When GaAlIn2N4 [Cm] (-0.5% biaxial strain parallel to (100)) is calculated with GFN1-xTB (tight binding), the E(ε) − E(0) is 0.501 meV per atom and the half-trace of the in-plane stress tensor (compression negative) is -0.842 GPa.
When Al5P3AsSb [R3m] is calculated with PET-OMAD-S (machine-learned potential) (remark: without LO-TO splitting), the top zone-centre optical mode is 445 1/cm.
We ran GGA-PBEsol on wurtzite InN [P63mc] (-1.5% biaxial strain parallel to (11-20)) and found that its cell volume per atom is 15 Å3/atom. In the lab, unstrained InN (P63mc) shows a volume of 15.39 Å³/atom (diffraction).
When a sheet of ZrSe2 (+6% uniaxial strain in its plane, at right angles to a shortest lattice vector) is calculated with HSE06@PBE, the theoretical band gap is 1.3 eV.